formula, space group, system, method, remark, result, experiment
intermetallic Pt2Pd(110), "I4/mmm, no. 139", slab thickness = 3.9 Å, EAM (force field), -, surface energy 2.21 J/m2, -
cesium manganese oxide Cs3MnO3, "P1, no. 1", "barium replacing cesium (5-fold site), site fraction 1/12", r2SCAN, -, lattice constant a 7.102 Å; lattice constant b 7.271 Å; lattice constant c 7.316 Å; mean distance from the doped site to its 5 nearest neighbours 2.677 Å; change in volume per atom -0.191 %, -
intermetallic Sc5Rh4Sn, "P4/mmm, no. 123", -, PBEsol, -, lowest optical phonon at the zone centre (negative if imaginary) 46.03 cm⁻¹, -
cobalt(II) telluride, "P4/nmm, no. 129", "atomically thin sheet, 4 monolayers", HSE06, -, density of states within about 0.2 eV of the Fermi level 0.704 states/eV per atom, -
In5Al2Sb7, Cm, "Hg substituting for Al (site 1 of 2), 1 in 6", MACE-MPA-0 (machine-learned potential), -, substitution energy 0.33 eV, -
strontium yttrium fluoride SrY2F8, "C2, no. 5", "(001)-oriented surface, slab thickness = 15.4 Å", LDA, -, ionization potential 8.29 eV, -
cesium sodium fluoride CsNa2F3, "Immm, no. 71", "(010)-oriented surface, slab thickness = 9.1 Å", WC, -, ionization potential 6.10 eV, -
magnesium iron phosphide MgFe6P4, "P-6m2, no. 187", -, HSE06, -, density of states within about 0.4 eV of the Fermi level 0.290 states/eV per atom, -
InCoSb, F-43m, "neutral In interstitial, 24-atom cell", MS0, -, density of states within about 0.4 eV of the Fermi level 0.433 states/eV per atom, -
ordered CoGa0.5Al0.5(110), "Fm-3m, no. 225", slab thickness = 4.0 Å, HSE06, -, density of states within about 0.2 eV of the Fermi level 0.253 states/eV per atom; spin polarisation near the Fermi level 8.06 %; largest spin moment on one atom 1.728 μB, -
intermetallic Au3In5Sn, -, "thin (010)-oriented layer, ≈14-Å-thick layer, film plane {110} in the underlying cubic frame, outermost In exchanged for Al", HSE06, -, work function 4.36 eV, -
rock-salt strontia, -, "indium replacing strontium, site fraction 1/16", vdW-DF2, doubtful, calculated widest gap near the Fermi level 1.644 eV, undoped SrO (Fm-3m): band gap = 5.7 eV
In2Te4S, C2/m, -, HSE06+D3, -, volume 32.8 Å³/atom, -
niobia, "C2/m, no. 12", -, PET-OMat-S (machine-learned potential), doubtful: a label or description may not fit the structure that was computed, shear modulus (Hill average) 18.62 GPa; Young's modulus (Hill average) 50.34 GPa, "Nb2O5 (P2/m): shear modulus = 58.5 GPa (polycrystal, 295 K, sonic resonance); Nb2O5 (phase not stated): Young's modulus = 180 GPa (298 K)"
SnSi3CGe3, R3m, "(11-20) surface, 5.7 Å film", PET-OMat-S (machine-learned potential), -, surface energy 1.02 J/m2, -
intermetallic Ta10IrPd, "P-1, no. 2", -, HSE06, -, calculated band gap 0.00 eV, -
Al2 Mn2 Ni1 Ru1 Ti2, "P-4m2, no. 115", -, optPBE-vdW, -, magnetic moment 0.31 μB/atom, -
intermetallic Sr2Rh4AgSn3, "P-4m2, no. 115", "neutral antisite silver on the rhodium sublattice (site 2 of 3), 30-atom supercell", r2SCAN, -, mean outward shift of the defect site's first shell of neighbours 0.108 Å; largest shift of a host atom 0.109 Å, -
4H-germanium, "P63/mmc, no. 194", -, HSE06, -, calculated smallest direct gap 0.618 eV, -
scandium indium selenide ScInSe2, "R3m, no. 160", "(11-20)-oriented surface, slab thickness = 9.6 Å", PBEsol, -, surface energy 0.57 J/m2, -
B1 Ge1 Nb2, "P63/mmc, no. 194", "neutral vacancy on the niobium sublattice, 32-atom supercell", rMS-RPBEl, -, density of states within about 0.4 eV of the Fermi level 0.443 states/eV per atom, -
Al2 As3 B1, "I-4m2, no. 119", "gallium replacing boron, site fraction 1/5", DD-RSH-CAM, -, calculated widest gap near the Fermi level 1.713 eV; calculated gap between filled and empty levels 1.713 eV, -
Sc5Fe, C2/m, "(100) surface, 5.1 Å film", r2SCAN, -, surface energy 1.14 J/m2, -
TaPd, P4/nmm, -, SCAN+rVV10, -, density of states within about 0.4 eV of the Fermi level 0.552 states/eV per atom, -
intermetallic MgNi2, "Fd-3m, no. 227", "manganese replacing nickel, site fraction 1/16", PBEsol+SOC, -, "density of states within about 0.4 eV of the Fermi level 0.866 states/eV per atom; largest spin moment on one atom 2.773 μB; largest orbital moment on one atom, in size 0.016 μB", -
tantalum niobium vanadium nitride Ta2Nb4VN7, "P-6m2, no. 187", "hafnium replacing tantalum, Hf doping level: 16.7%", r²SCANh, -, calculated gap between filled and empty levels 0.000 eV, -
intermetallic Mg4MnPd5(110), "P4/mmm, no. 123", slab thickness = 8.5 Å, r²SCAN+rVV10, not the ground state, magnetic moment 0.47 μB/atom, -
potassium lithium oxide KLiO, "Cmce, no. 64", "(001)-oriented surface, slab thickness = 12.8 Å", HSE06, -, surface energy 0.84 J/m2, -
intermetallic MgSc2Au2(100), "P4/mbm, no. 127", slab thickness = 19.1 Å, HSE06, -, work function 3.56 eV, -
magnesium vanadium oxide MgV2O4, "I41/amd, no. 141", "tantalum replacing magnesium, site fraction 1/4", PBEsol, "not the ground state; doubtful: the cells may differ in a second way, such as a distortion that only some of them made, so their differences needn't come from the stated change", density of states within about 0.4 eV of the Fermi level 0.532 states/eV per atom, -
N2 Sb1 U2(101), "I4/mmm, no. 139", slab thickness = 3.6 Å, HISS, -, magnetic moment 0.65 μB/atom, -
Cs2TiF4Cl2, C2/m, -, HISS+SOC, -, calculated band gap 5.62 eV, -